{"compound": "CaNiSiGe2", "space_group": "I4mm", "system": "(100) surface, 8.4 Å film", "method": "HSE06 hybrid DFT", "remark": "doubtful: it includes the strain energy of another functional's geometry", "surface energy γ [J/m2]": 0.88}
{"compound": "(100) Ga2NiRuCa surface", "space_group": "No. 119", "system": "4.1 Å film", "method": "HSE06 hybrid DFT", "remark": "doubtful: it includes the strain energy of another functional's geometry", "surface energy γ [J/m2]": 1.38}
{"compound": "HgCuAgSiSe4", "space_group": "No. 82", "system": "Au at the Hg position (AuHg), 1 in 4", "method": "BEEF-vdW", "remark": "doubtful: it includes the strain energy of another functional's geometry", "ΔE_sub [eV]": 0.49}
{"compound": "Al3MnBa", "space_group": "No. 221", "system": "neutral vacant Al site (VAl), 40-atom cell", "method": "r2SCAN meta-GGA", "remark": "doubtful: the cells may be in different spin or electronic states, so their differences needn't come from the stated change", "density of electronic states g(E) within roughly 0.4 eV on either side of the Fermi level [states/eV per atom]": 0.337}
{"compound": "Sc4SnC2Se", "space_group": "P-6m2", "system": "neutral Sc vacancy (site 2 of 2), 32-atom cell, from the pure elements", "method": "DFT-LDA", "remark": "doubtful: it includes the strain energy of another functional's geometry", "formation energy [eV]": 5.98}
{"compound": "Zn3Se2Te", "space_group": "No. 44", "system": "Sb at the Se position (SbSe), 1 in 10", "method": "r2SCAN meta-GGA", "cell parameter a [Å]": 4.133, "b-axis lattice constant [Å]": 12.35, "unit-cell parameter c [Å]": 5.858, "average bond length at the dopant site (4 nearest neighbors) [Å]": 2.568, "relative change in volume per atom [%]": 1.389}
{"compound": "(11-20) CuGePS surface", "space_group": "No. 160", "system": "3.7 Å film", "method": "SOGGA", "E_vac − E_CBM [eV]": 4.14}
{"compound": "SrYAuSe3", "space_group": "P21/m", "system": "(010) surface, 6.1 Å film", "method": "GAM", "remark": "doubtful: it includes the strain energy of another functional's geometry", "surface energy γ [J/m2]": 0.58}
{"compound": "Ga3AlIn2As4Sb2", "space_group": "No. 1", "method": "DFT (PBEsol)", "remark": "doubtful: it relaxed to a cell whose proportions differ from the given one's by over 8%", "calculated energy gap [eV]": 0.09}
{"compound": "BaCuSe2", "system": "(001) film, about 9 Å thick (on the ordered crystal's own axes), with Te for the outermost Se", "method": "r2SCAN meta-GGA", "electron work function [eV]": 5.43}
{"compound": "eulytite (bismuth orthosilicate)", "system": "Cd at the Bi position (CdBi), 1 in 8", "method": "r2SCAN+D3(BJ)", "calculated widest gap in the density of states around EF [eV]": 4.237, "calculated gap between the highest occupied and lowest unoccupied levels [eV]": 0.000, "expt.": "undoped Bi4Si3O12 (I-43d): optical gap = 4.35 eV (single crystal, transmission cut-off wavelength)"}
{"compound": "(100) PdNbTa surface", "space_group": "No. 129", "system": "6.5 Å film", "method": "r2SCAN meta-GGA", "electron work function [eV]": 3.86}
{"compound": "(100) RuLaNAs surface", "space_group": "No. 129", "system": "4.0 Å film", "method": "r2SCAN meta-GGA", "electron work function [eV]": 3.13}
{"compound": "GaNbO4 (gallium niobate)", "space_group": "No. 13", "system": "(001) surface plane, 9.9 Å film", "method": "r2SCAN+D3(BJ)-ATM", "surface energy γ [J/m2]": 1.56}
{"compound": "AuRh2Mg8", "space_group": "No. 2", "system": "neutral interstitial H atom (H_i), 33-atom cell", "method": "HSE06 hybrid DFT", "density of electronic states g(E) within roughly 0.4 eV on either side of the Fermi level [states/eV per atom]": 0.275}
{"compound": "Sc2S2Te", "space_group": "Immm", "system": "(010) surface, 5.1 Å film", "method": "r2SCAN meta-GGA", "IP [eV]": 5.87}
{"compound": "IrRh8", "space_group": "I4/mmm", "system": "(001) surface, 7.6 Å film", "method": "DFT-LDA", "remark": "doubtful: it includes the strain energy of another functional's geometry", "surface energy γ [J/m2]": 3.29}
{"compound": "(100) Sn2Au2Ba surface", "space_group": "No. 129", "system": "7.1 Å film", "method": "DFT-LDA", "electron work function [eV]": 3.65}
{"compound": "CdLiRbS2", "space_group": "No. 12", "method": "DFT (PBEsol)", "reciprocal of the direction-averaged inverse hole effective mass [m_e]": 0.795}
{"compound": "Al3GaGe4O14", "space_group": "P1", "method": "r2SCAN meta-GGA", "effective mass of electrons [m_e]": 0.38}
{"compound": "(110) ordered YTe0.5Se0.5 surface", "space_group": "No. 99", "system": "14.5 Å film", "method": "DFT (PBEsol)", "electron work function [eV]": 2.98}
{"compound": "AuSrAs", "space_group": "No. 194", "system": "neutral interstitial Cu atom (Cu_i), 24-atom cell", "method": "DFT-LDA", "calculated gap between the highest occupied and lowest unoccupied levels [eV]": 0.000}
{"compound": "MnAl", "space_group": "Pm-3m", "method": "r2SCAN meta-GGA", "density of electronic states g(E) within roughly 0.4 eV on either side of the Fermi level [states/eV per atom]": 0.511, "spin polarization near EF [%]": -38.28, "maximum spin magnetic moment on a single atom [μ_B]": 3.373, "expt.": "MnAl (τ, P4/mmm): ordered moment = 1.94 μB (for Mn)"}
{"compound": "Fe4PtNi", "space_group": "Pmmm", "system": "(110) surface, 8.3 Å film", "method": "HSE06 hybrid DFT", "electron work function [eV]": 4.79}